NiPd₂F₈ (space group C2/m, #12) by r2SCAN+U → highest spin moment in any atom-centred sphere 1.71 Bohr magnetons
LaAu₄Al₈Si (space group I4/mmm, #139) by DFT (r2SCAN) → imaginary dielectric function ε2 (interband only) at 0.5 eV 81, imaginary dielectric function ε2 (interband only) at 0.75 eV 44, imaginary dielectric function ε2 (interband only) at 1 eV 21, imaginary dielectric function ε2 (interband only) at 1.25 eV 14, imaginary dielectric function ε2 (interband only) at 1.5 eV 12, imaginary dielectric function ε2 (interband only) at 2 eV 14
Ca5TiSn4(BO3)10 (space group P-1) by DFT (r2SCAN) → occupation n_2p per B atom 1.0, B 2p-band center vs. VBM (occupied states) -4.18 eV, occupation n_2p per O atom 5.0, O 2p-band center vs. VBM (occupied states) -2.52 eV
KLu(C₂O₄)₂·4H₂O (space group I4₁/a, #88) by r2SCAN+rVV10 → elastic stiffness constant C11 105 GPa, elastic stiffness constant C12 23.2 GPa, elastic stiffness constant C13 19.5 GPa, elastic stiffness constant C33 44.7 GPa, elastic stiffness constant C44 13.3 GPa, elastic stiffness constant C66 -0.1 GPa
CaRhIrP₂ (space group P3₂21, #154) by DFT (r2SCAN) → elastic stiffness constant C11 198 GPa, elastic stiffness constant C12 117 GPa, elastic stiffness constant C13 105 GPa, elastic stiffness constant C33 230 GPa, elastic stiffness constant C44 67.6 GPa, elastic stiffness constant C14 2.2 GPa
YbFe₂Si₂ (space group I4/mmm, #139) by DFT (r2SCAN) → imaginary dielectric function ε2 (interband only) at 0.5 eV 58, imaginary dielectric function ε2 (interband only) at 0.75 eV 43, imaginary dielectric function ε2 (interband only) at 1 eV 31, imaginary dielectric function ε2 (interband only) at 1.25 eV 23, imaginary dielectric function ε2 (interband only) at 1.5 eV 20, imaginary dielectric function ε2 (interband only) at 2 eV 14
C₃₄H₂₀CaO₈ (space group P1̄, #2) by r2SCAN+rVV10 → formation enthalpy -0.3 eV per atom
Tl2YGaI6 (space group R3) by r2SCAN+rVV10 → Y–I nearest-neighbor distance 3.01 Å, Ga–I nearest-neighbor distance 3.17 Å, Tl–I nearest-neighbor distance 3.47 Å
Mg₅Pt₂Ag (space group Pbam, #55) by DFT (r2SCAN) → DOS at the Fermi level (SOC included) 0.28 per eV per atom
C9H16O5S (space group P21) by r2SCAN+rVV10 shifted to the HSE06 gap → optical absorption edge at 1 μm⁻¹ (direct transitions only) 6.28 eV, computed offset of the absorption onset above the band gap 0.04 eV, optical absorption edge at 10 μm⁻¹ (direct transitions only) 7.59 eV, α at 589 nm (direct transitions only) 0.00 per μm, theoretical maximum power conversion efficiency of a 0.5 μm thick solar cell from direct absorption 0.0 %
Sc₂Co₃Al₉ (space group Cmcm, #63) by DFT (r2SCAN) → occupation n_3d per Sc atom 2.0, occupied Sc 3d band centre relative to EF -1.85 eV, occupation n_3d per Co atom 8.1, occupied Co 3d band centre relative to EF -1.59 eV, occupation n_3p per Al atom 2.3, occupied Al 3p band centre relative to EF -3.53 eV
breyite (CaSiO3) (space group P-1) by DFT (r2SCAN) → occupation n_3p per Si atom 0.9, Si 3p-band center vs. VBM (occupied states) -4.02 eV, occupation n_2p per O atom 5.2, O 2p-band center vs. VBM (occupied states) -2.19 eV
MnCl₂·2H₂O (space group C2/m, #12) by r2SCAN+U+rVV10 shifted to the HSE06 gap → optical absorption edge at 1 μm⁻¹ (direct transitions only) 5.80 eV, computed offset of the absorption onset above the band gap 0.43 eV, optical absorption edge at 10 μm⁻¹ (direct transitions only) 5.97 eV, α at 589 nm (direct transitions only) 0.00 per μm, theoretical maximum power conversion efficiency of a 0.5 μm thick solar cell from direct absorption 0.0 %
CaZnSi2 (space group Cmcm) by DFT (r2SCAN) → average QTAIM charge of Ca 1.39 e, average QTAIM charge of Zn -0.13 e, average QTAIM charge of Si -0.63 e
Tl₃La₃NpS₈ (space group R3̄m, #166) by r2SCAN+rVV10 → ⟨V_Bader⟩(Tl) 32.2 Å³, ⟨V_Bader⟩(La) 21.5 Å³, ⟨V_Bader⟩(Np) 19.2 Å³, ⟨V_Bader⟩(S) 32.3 Å³
HgRe₂O₈ (space group P3̄, #147) by r2SCAN+rVV10 → Re–O nearest-neighbor distance 1.70 Å, Hg–O nearest-neighbor distance 2.30 Å
CaInBi (space group Pnma, #62) by r2SCAN+rVV10 → In–Bi nearest-neighbor distance 2.96 Å, Ca–In nearest-neighbor distance 3.27 Å
BaAg₂Se₂ (space group P3̄m1, #164) by r2SCAN+rVV10 → ⟨V_Bader⟩(Ag) 22.4 Å³, ⟨V_Bader⟩(Ba) 26.3 Å³, ⟨V_Bader⟩(Se) 29.9 Å³
TlC₃H₂S (space group P1̄, #2) by DFT (r2SCAN) → bulk/shear modulus ratio 2.32, longitudinal sound velocity vL 2.54 km/s, transverse speed of sound 1.33 km/s, mean sound speed 1.49 km/s, Debye temperature TD 180 K, minimum phonon thermal conductivity 0.48 W/mK
Sr2CaWO6 (space group Fm-3m) by DFT (r2SCAN) → computed direct band gap 3.34 eV, computed band gap including spin-orbit coupling 3.25 eV [experiment: Sr2CaWO6 (double perovskite, P21/c): band gap = 3.51 eV (powder, optical gap quoted from earlier work)]
RbAgZrTe₃ (space group P2₁/m, #11) by r2SCAN+rVV10 → Ag–Te nearest-neighbor distance 2.78 Å, Zr–Te nearest-neighbor distance 2.84 Å, Rb–Te nearest-neighbor distance 3.59 Å
Sc₆CBi₂ (space group Fm3̄m, #225) by DFT (r2SCAN) → rigidity modulus 32.9 GPa, Young's modulus (Y) 86.1 GPa, Poisson's coefficient ν 0.31, ρ_calc 6.08 g/cc, bulk modulus 74.7 GPa, elastic anisotropy (universal index) 2.0
Na₂Eu₂Ti₃O₁₀ (space group I4/mmm, #139) by DFT (r2SCAN) → imaginary dielectric function ε2 (interband only) at 3 eV 0.28, imaginary dielectric function ε2 (interband only) at 5 eV 4.1
Sc₂Pt₂Bi (space group P4/mbm, #127) by DFT (r2SCAN) → unscreened Drude plasma energy 5.00 eV, smallest principal Drude plasma energy ħω_p 3.38 eV, lowest plasmon energy 13.31 eV, localised surface plasmon Q factor (−ε1/ε2) for 633 nm light 0.33, solar absorptance at zero transmittance 36 %, luminous transmittance of a 10 nm thick film 24 %
CoNi2Al4 (space group R-3m) by DFT (r2SCAN) → mean atomic volume 13 Å³/atom
Tl3AlCl6 (space group Cmc21) by r2SCAN+rVV10 shifted to the HSE06 gap → zero-frequency electronic refractive index 1.84, optical dielectric constant 3.38, index of refraction at 589 nm 1.89, double refraction at long wavelengths 0.025, Δn at 589 nm 0.029, Abbe number 25
PdCu₂Au (space group Pmmn, #59) by DFT (r2SCAN) → plasma frequency 6.59 eV, Fermi velocity vF (rms) 9.25 ×10⁵ m/s, ρ0λ product 10.8 ×10⁻¹⁶ Ω m², smallest principal plasma frequency 6.27 eV, maximum plasma frequency 6.76 eV, product of resistivity and electron mean free path along the most favourable axis 10.3 ×10⁻¹⁶ Ω m²
Ca₂AgRh₃O₈ (space group R3m, #160) by DFT (r2SCAN) → in-plane electron effective mass m*ab 9.1 m_e, c-axis electron effective mass 15 m_e
Ca₂FeIrO₆ (space group C2/m, #12) by r2SCAN+U → zz component of the Ca electric-field-gradient tensor in its principal axis system -2.56 ×10²¹ V/m², EFG asymmetry (Ca) 0.43, unsigned quadrupole coupling constant (QCC) of Ca 2.53 MHz, highest zero-field quadrupole resonance frequency of the Ca nuclei 0.531 MHz, zz component of the Fe electric-field-gradient tensor in its principal axis system -0.35 ×10²¹ V/m², EFG asymmetry (Fe) 0.96
Nb₄InB₂As (space group P6̄m2, #187) by DFT (r2SCAN) → bulk modulus 167 GPa
Sc3GaS (space group Pnma) by DFT (r2SCAN) → formation enthalpy -1.2 eV per atom
Ba₂GaSe₄ (space group P2₁/m, #11) by r2SCAN+rVV10 → Fermi-level density of states 0.074 per eV per atom